Simulation summary

Nb₂TiVO₈ (space group Cm, monoclinic), -0.75% strain applied along the [010] axis by GGA-PBEsol → largest spin moment on one atom 1.644 μB, energy relative to the unstrained cell 0.326 meV/atom, uniaxial stress, positive in tension -1.679 GPa
Mn2GaPb2 (space group P4/m) by GGA-PBE → largest spin moment on one atom 3.570 μB
MgAg₂NiF₇ (space group Imma, orthorhombic) by r²SCAN → largest spin moment on one atom 1.820 μB
KFeCl3 (space group Pnma), +1.5% biaxial strain in the (010) plane by LDA → largest spin moment on one atom 3.456 μB; vs experimental value: unstrained KFeCl3 (Pnma): ordered moment = 4.1 μB (for Fe, 4.2 K, neutron diffraction)
Ba3VAlO6 (space group C2/c) by r²SCAN → largest spin moment on one atom 1.800 μB
CdCu₃SnSiO₈ (space group R3m, rhombohedral) by r2SCAN+D3(BJ)-ATM → largest spin moment on one atom 0.678 μB
BaFe₂HfO₆ (space group R3̄c, rhombohedral) by r²SCAN → largest spin moment on one atom 4.070 μB
CrNbCN (space group R3m, rhombohedral) by r²SCAN → largest spin moment on one atom 2.434 μB
hexagonal Gd2O3 (space group P-3m1) by MS2 → largest spin moment on one atom 6.822 μB
CdMnSe₂ (space group Pm, monoclinic) by LDA → largest spin moment on one atom 4.494 μB
BiCrO₃ (space group R32, rhombohedral), -3% strain applied along the [0001] axis by r²SCAN → largest spin moment on one atom 2.446 μB, energy relative to the unstrained cell 2.926 meV/atom, uniaxial stress, positive in tension -2.392 GPa; vs experimental value: unstrained BiCrO3 (C2/c): ordered moment = 2.55 μB (for Cr, by neutron diffraction)
CrSnTe₃ (space group R3̄, rhombohedral) by TASK → largest spin moment on one atom 3.315 μB
Ba3MnGaO6 (space group R-3c) by PBE+U → largest spin moment on one atom 4.210 μB
Cs₂NaGdCl₆ double perovskite by PBE+U → largest spin moment on one atom 6.850 μB
MgCd₂CoO₄ (space group P3m1, trigonal) by r²SCAN (remark: not the ground state) → largest spin moment on one atom 2.447 μB
V₃GeO₈ (space group C2, monoclinic) by PBE+U → largest spin moment on one atom 1.190 μB